Simulation summary

Task: estimate the r²SCAN result for Al₂As₄InSc (I4/mmm).
Answer: a-axis lattice constant 5.457 Å, c 10.94 Å, mass density 5.236 g/cc and mean nearest-neighbour distance 2.728 Å

Q: What does PBE+U give for Co₃EuGe₈Nd₃ (Pmm2)?
A: The a-axis lattice constant is 4.213 Å, the lattice constant b is 4.291 Å and the c is 16.46 Å.

Task: estimate the r²SCAN result for SrBi2Ta2O9 (I4/mmm) (at 4 GPa).
Answer: a-axis lattice constant 3.892 Å, c 24.22 Å, mass density 9.156 g/cc and mean nearest-neighbour distance 2.095 Å
Experiment gives SrBi2Ta2O9 (Cmc21) at ambient pressure a density of 8.801 g/cm³ (from XRD lattice parameters). Experiment gives SrBi2Ta2O9 (I4/mmm) at ambient pressure a = 3.927, c = 25.142 Å (diffraction).

Q: What does rev-vdW-DF2 give for Ge2SbAsTe5 (P3m1) (-0.5% biaxial strain in the (0001) plane)?
A: The a-axis lattice constant is 4.191 Å, the c is 16.98 Å, the mass density is 6.300 g/cc, the mean nearest-neighbour distance is 2.951 Å, the min. Ge–1NN distance is 2.956 Å and the maximum distance from Ge to its first-shell neighbors is 3.004 Å.

Q: What does rVV10 give for ordered W₀.₂₅Mo₀.₇₅S₂ (P6̄m2) (under biaxial strain of -2.4% in the (0001) plane)?
A: The a-axis lattice constant is 3.137 Å, the c is 25.16 Å, the mass density is 5.638 g/cc, the mean nearest-neighbour distance is 2.420 Å, the min. S–1NN distance is 2.419 Å and the maximum distance from S to its first-shell neighbors is 2.425 Å.

Task: estimate the r²SCAN result for ordered Al₀.₂₅In₀.₇₅N (Cm).
Answer: a-axis lattice constant 12.60 Å, lattice constant b 3.424 Å, c 5.955 Å, mass density 6.247 g/cc, mean nearest-neighbour distance 2.021 Å and angle between the a and c axes of the conventional cell 117.8 °

Q: What does PBEsol give for FeMnNi₂ (Pmmm) (under biaxial strain of +2.4% in the (001) plane) (remark: not the ground state)?
A: The a-axis lattice constant is 2.500 Å, the lattice constant b is 3.635 Å, the c is 4.858 Å, the mass density is 8.582 g/cc, the mean nearest-neighbour distance is 2.426 Å and the min. Fe–1NN distance is 2.429 Å.

Q: What does PBE give for Ga5AlN5As (Cm)?
A: The a-axis lattice constant is 12.41 Å, the lattice constant b is 3.320 Å, the c is 8.038 Å, the mass density is 5.436 g/cc, the mean nearest-neighbour distance is 1.998 Å and the angle between the a and c axes of the conventional cell is 106.3 °.

Q: What does LDA give for TiWZn₆ (P4/mmm)?
A: The a-axis lattice constant is 3.774 Å, the c is 7.619 Å, the mass density is 9.549 g/cc, the mean nearest-neighbour distance is 2.668 Å, the min. Zn–1NN distance is 2.668 Å and the maximum distance from Zn to its first-shell neighbors is 2.682 Å.

Task: estimate the PBE+U result for Mn₃O₉PbSn (Cc).
Answer: a-axis lattice constant 7.839 Å, lattice constant b 16.62 Å, c 6.918 Å and angle between the a and c axes of the conventional cell 121.6 °

Q: What does PBEsol give for As₄Fe (C2/c) (under biaxial strain of +4.5% in the (100) plane)?
A: The a-axis lattice constant is 5.341 Å, the lattice constant b is 11.55 Å, the c is 12.37 Å, the mass density is 6.197 g/cc, the mean nearest-neighbour distance is 2.359 Å and the min. As–1NN distance is 2.333 Å.

Q: What does PBE+D3(BJ) give for HfSe₄Sn (P3̄m1)?
A: The a-axis lattice constant is 3.772 Å, the c is 12.17 Å, the mass density is 6.789 g/cc, the mean nearest-neighbour distance is 2.695 Å, the min. Hf–1NN distance is 2.682 Å and the maximum distance from Hf to its first-shell neighbors is 2.682 Å.